DFT results

Compound & observed & Functional & Remark & Calculated direct band gap [eV] \\
\hline
orthorhombic perovskite TbScO$_3$ & TbScO3 (Pnma): optical gap = 5.61 eV (extrapolated as a direct edge, at an unstated temperature, by spectroscopic ellipsometry, on a film) & HSE06 & 4f levels left out & 6.34 \\